Task: estimate the HSE06 hybrid DFT result for the (11-20) surface of BaPdInGa in R3m, #160 (8.9 Å film).
Answer: calculated energy band gap 0.00 eV

Task: estimate the DFT-LDA result for the (100) surface of AuPb3 in I-42m, #121 (9.0 Å film).
Answer: density of electronic states g(E) within roughly 0.2 eV on either side of the Fermi level 0.511 states/eV per atom

Q: What does PBEsol+SOC give for the (10-11) surface of MnSn in P6/mmm, #191 (4.2 Å film)?
A: The workfunction is 4.05 eV.

Q: What does DFT (PBEsol) give for the (010) surface of SrI2-type EuI2 (14.8 Å film)?
A: The surface formation energy is 0.21 J m⁻².

Q: What does HISS give for Sc8Ge3BiTe4 in R-3m, #166?
A: The density of electronic states g(E) within roughly 0.4 eV on either side of the Fermi level is 0.179 states/eV per atom.

Task: estimate the MACE-MPA-0 (machine-learned potential) result for SrAu3Ga4 in P4/mmm, #123.
Answer: V/N 21.5 A^3/atom

Q: What does r2SCAN meta-GGA give for the (10-10) surface of Cs4BeP2 in R-3m, #166 (5.2 Å film)?
A: The surface formation energy is 0.24 J m⁻².

Task: estimate the SevenNet-l3i5 (machine-learned potential) result for nickel on the aluminum site (site 2 of 2) in MgZr12Al3 in P4/mmm, #123 (1 in 6).
Answer: ΔE_sub 1.48 eV

Task: estimate the SevenNet-l3i5 (machine-learned potential) result for silver on the magnesium site in Ca4MgIn3 in R-3m, #166 (1 in 4).
Answer: ΔE_sub -0.37 eV

Q: What does r2SCAN+SOC give for the (010) surface of Hf2Ti3Ge4 in P21/c, #14 (6.8 Å film)?
A: The density of electronic states g(E) within roughly 0.2 eV on either side of the Fermi level is 0.838 states/eV per atom.

Q: What does PBEsol+DMFT give for palladium on the manganese site in AlB2-type MnB2 in P6/mmm, #191 (1 in 8) (remark: not the ground state)?
A: The maximum PM-phase persistent d-shell moment is 2.317 Bohr magnetons and the maximum equal-time d-shell moment is 2.822 Bohr magnetons.

Task: estimate the r2SCAN meta-GGA result for silicon on the aluminum site in Al2BiSbO8 in Cmmm, #65 (1 in 4).
Answer: calculated largest Eg near the Fermi energy 1.512 eV and calculated HOMO-LUMO energy gap ΔEHL 0.000 eV

Q: What does r2SCAN+rVV10 give for sulfur on the carbon site in Ni3C in R-3c, #167 (1 in 8)?
A: The ΔE_sub is 0.09 eV.

Q: What does MS2 give for Pd substituting for Rh in CaMg8Rh4 in I4/mmm (25% Pd) (remark: doubtful: the average over energy may be far from the value at the Fermi level itself, and can even change the other way)?
A: The density of electronic states g(E) within roughly 0.4 eV on either side of the Fermi level is 0.441 states/eV per atom.

Task: estimate the HISS result for the (110) surface of HfTiMoNi in F-43m, #216 (4.4 Å film).
Answer: workfunction 4.00 eV

Q: What does HSE12 give for KTaO3 in Pm-3m, #221?
A: The calculated largest Eg near the Fermi energy is 4.053 eV and the calculated HOMO-LUMO energy gap ΔEHL is 4.053 eV.
Experimentally, it has a band gap of 3.6 eV (powder, diffuse reflectance absorption spectroscopy).

Task: estimate the r2SCAN+rVV10 result for cobalt on the copper site in ScPd2Cu in P4/mmm, #123 (1 in 8) (remark: doubtful).
Answer: density of electronic states g(E) within roughly 0.4 eV on either side of the Fermi level 0.168 states/eV per atom

Q: What does r2SCANh give for Rh6Bi3Te8Se in P1 (far pair)?
A: The calculated HOMO-LUMO energy gap ΔEHL is 0.000 eV.

Q: What does HSE06 hybrid DFT give for phosphorus on the arsenic site in K2NaInAs2 in C2/c, #15 (1 in 8)?
A: The cell length a is 9.587 Å, the unit-cell edge length b is 15.29 Å, the c lattice constant is 6.781 Å, the average nearest-neighbor distance at the 4-coordinate dopant site is 2.792 Å and the ΔV/V (per-atom volumes) is -0.863 %.

Q: What does HSE06 hybrid DFT give for cadmium on the palladium site (site 3 of 3) in PtPd5GeSi2 in Amm2, #38 (1 in 20)?
A: The density of electronic states g(E) within roughly 0.4 eV on either side of the Fermi level is 0.146 states/eV per atom.

Task: estimate the r2SCAN meta-GGA result for nickel on the vanadium site (site 3 of 3) in VWN2 in P3m1, #156 (1 in 12).
Answer: density of electronic states g(E) within roughly 0.4 eV on either side of the Fermi level 0.454 states/eV per atom

Task: estimate the N12 result for a neutral Cl vacancy (site 1 of 2) in Fr2AsCl5 in I4mm (32-atom cell).
Answer: total magnetization of the cell 1 Bohr magnetons and highest spin moment of any atom 0.389 Bohr magnetons

Task: estimate the r2SCAN meta-GGA result for InAl3AsSb3 in Amm2.
Answer: cell length a 4.360 Å, unit-cell edge length b 8.681 Å and c lattice constant 12.30 Å

Q: What does DFT (PBEsol) give for Hf substituting for Cu in Cu2CdSiS4 in Pmn21 (1 in 8)?
A: The ΔE_sub is 1.67 eV.